formula; symmetry; method; average volume per atom [Å³ per atom]; experiment
C6H4Br2O2S; Cc; r²SCAN+rVV10; 13.3; volume = 13.72 Å³/atom (100 K, diffraction)
CaLaMg4; F-43m; r²SCAN; 28.3; -
Ca2IrCuAl4; Amm2; r²SCAN; 19.5; -
manganese dicyanamide (MnC4N6); -; r²SCAN; 15.5; volume = 15.41 Å³/atom (diffraction)
C14H12O8S4; P-1; r²SCAN+rVV10; 10.9; volume = 11.43 Å³/atom (100 K, diffraction)
RaCdF4; Cmc21; r²SCAN; 17.8; -
Ac2NiOsO8; P-1; r²SCAN+U; 14.0; -
Ta4ZnAlC2; P-6m2; r²SCAN; 14.3; -
Ba7In2SbN2; Cmmm; r²SCAN+rVV10; 33.4; -
Y3Mg3PtAu2; P-62m; r²SCAN; 22.2; -
Ag6ZnSb; P4/mmm; r²SCAN; 17.9; -
Nb4MoRh; P2/m; r²SCAN; 16.8; -
CrCu5Ga2; P4/mmm; r²SCAN; 12.6; -
Pd3Ag2Sb2; R-3m; r²SCAN; 18.3; -
Ba2InAsS5; Cmc21; r²SCAN+rVV10; 25.7; -
Ag5AuGa2; Immm; r²SCAN; 17.0; -
MnFeNi14; P4/mmm; r²SCAN; 10.8; -
C8H8Cl2CoN4S2; C2/c; r²SCAN+rVV10; 12.5; -
Ba4SrAu; P21/m; r²SCAN; 54.1; -
KC3O3; Fddd; r²SCAN; 14.2; volume = 14.16 Å³/atom (100 K, diffraction)
Cs2FeCr(CN)6; Fm-3m; r²SCAN; 16.3; -
InIr2O6; P21/m; r²SCAN; 11.5; -
FeSn3Te; Pm-3m; r²SCAN+rVV10; 24.3; -
Ni4In3Ga2; C2/m; r²SCAN; 15.7; -
ScRhPtGa; I-4m2; r²SCAN; 15.4; -
CuMgNiF6; P42nm; r²SCAN+U; 11.0; -
Sc6Rh2Zn; Immm; r²SCAN; 20.4; -
ThRhH6; R-3m; r²SCAN; 8.7; -
C8H20I4N4Zn; P-1; r²SCAN+rVV10; 11.9; -
BaMg9Au3; C2/m; r²SCAN; 22.1; -
TlMnAuCl6; C2; r²SCAN+U+rVV10; 28.4; -
Ba2SrBiN; P4/mmm; r²SCAN+rVV10; 31.8; -